First-principles data

r2SCAN meta-GGA gives Ge3Si5 (space group R3m) a formation energy of 0.01 eV/atom. GFN1-xTB (tight binding) predicts that hcp Rh (space group P63/mmc) (at 4.5 GPa) has a lowest optical phonon at the zone centre (negative if imaginary) of 97.70 cm⁻¹. PET-OMat-S (machine-learned potential) gives zinc blende CdS (space group F-43m) (uniaxially strained by +2% along [001], zero transverse strain) an energy relative to the unstrained cell of 2.235 meV/atom and a uniaxial stress, positive in tension of 1.332 GPa. DFT (PBEsol) gives Zn$_{3}$SSe$_{2}$ (space group I-4m2) a shear modulus (Hill average) of 30.02 GPa, a Young's modulus (Hill average) of 78.71 GPa, an elastic constant C11 of 117.7 GPa, an elastic constant C12 of 33.85 GPa and an elastic constant C13 of 57.01 GPa. DFT (PBEsol) predicts that willemite-II Si$_{3}$N$_{4}$ (at 3 GPa) has a lowest optical phonon at the zone centre (negative if imaginary) of 272.3 cm⁻¹ and a mean electronic relative permittivity of 4.712. Measurements on Si3N4 (phase not stated) at ambient pressure find an electronic permittivity of 4. DFT (PBEsol) predicts that Rb$_{4}$PCl (space group P-6m2) has a volume of 34.9 Å³/atom. DFT-LDA predicts that YNaAsBr (space group R3m) (at 4 GPa) has a lattice constant a of 4.035 Å, a lattice constant c of 19.55 Å, a density of 4.818 g/cm³, a mean distance to the nearest neighbour of 2.775 Å, a shortest distance from Na to its first shell of neighbours of 2.791 Å and a longest distance from Na to its first shell of neighbours of 2.938 Å. MACE-MPA-0 (machine-learned potential) gives Ti$_{4}$C$_{3}$N (space group Pm-3m) a shear modulus (Hill average) of 209.8 GPa, a Young's modulus (Hill average) of 506.9 GPa, an elastic constant C11 of 610.6 GPa, an elastic constant C12 of 128.7 GPa, an elastic constant C44 of 191.3 GPa and a Poisson's ratio (Hill average) of 0.208. rSCAN predicts that GePb$_{3}$C$_{3}$Sn (space group Pmm2) has a density of states within about 0.2 eV of the Fermi level of 0.155 states/eV per atom. MACE-MPA-0 (machine-learned potential) gives SiO$_{2}$ (space group Pna2$_{1}$) (+0.8% [001] uniaxial strain) (remark: without LO-TO splitting) a highest zone-center phonon of 1159 cm-1. Experimentally, unstrained SiO2 (rutile (stishovite), P42/mnm) has a highest zone-centre phonon of 967 cm⁻¹ (Raman scattering). DFT (PBEsol) gives spinel Sc$_{2}$MgS$_{4}$ (initial space group I41/amd) (remark: without LO-TO splitting) a highest zone-center phonon of 364 cm-1. HSE06 hybrid DFT predicts that LiSnBi (space group F-43m) has a calculated band gap of 0.00 eV.